Ba2ZnCu (space group P4/mmm) was studied in MS1, where its formation energy per atom equals 0.01 eV/atom.
Ti2CSi (space group P63/mmc) was studied in mBEEF, where its volume per atom equals 12.7 Å³/atom.
Within r²SCAN+D3(BJ), orthorhombic Cl (space group Cmce) (remark: without LO-TO splitting) is found to have a highest-frequency Γ mode without LO–TO splitting of 499 cm-1. Experimentally, Cl (Cmce) has a highest zone-centre phonon of 539 cm⁻¹ (Raman spectroscopy).
Within HSE, tetragonal Ag1 Cu1 Hg1 Si1 Te4 (space group I-4) is found to have a calculated E_g^dir of 0.719 eV and an orientationally averaged effective hole mass (harmonic average) of 0.183 m_e.
trigonal As1 Ni1 Te1 (space group P3m1) was studied in HSE (remark: doubtful: it includes the strain energy of another functional's geometry), where its formation energy per atom equals -0.16 eV/atom.
Within HSE, CaYPtGa (space group Amm2) (remark: without LO-TO splitting) is found to have a highest-frequency Γ mode without LO–TO splitting of 207 cm-1.
Pb5S4Te (space group I-4m2) was studied in HSE (remark: without LO-TO splitting), where its highest-frequency Γ mode without LO–TO splitting equals 221 cm-1.
rhombohedral I1 Li1 Mg1 Se1 (space group R3m) was studied in PET-OMat-S (machine-learned potential), where its C44 equals 7.16 GPa, its ν_VRH equals 0.343, its v_L (polycrystal) equals 3.489 km/s, its transverse elastic wave velocity in the polycrystal equals 1.708 km/s and its θ_D from the mean sound velocity equals 184.9 K.
tetragonal Ga1 I5 K4 (space group I4) was studied in DFT-LDA (remark: doubtful: it includes the strain energy of another functional's geometry), where its formation energy per atom equals -1.49 eV/atom.
Within HSE, tetragonal Ag1 Cs1 I2 (space group P4/nmm) is found to have a calculated E_g^dir of 3.043 eV.
Rb3CuI2 (space group Immm) was studied in HSE, where its calculated E_g^dir equals 2.722 eV.
rhombohedral Bi1 La1 O6 Sr2 (space group R-3) was studied in mTASK (remark: doubtful), where its orientationally averaged effective hole mass (harmonic average) equals 1.028 m_e.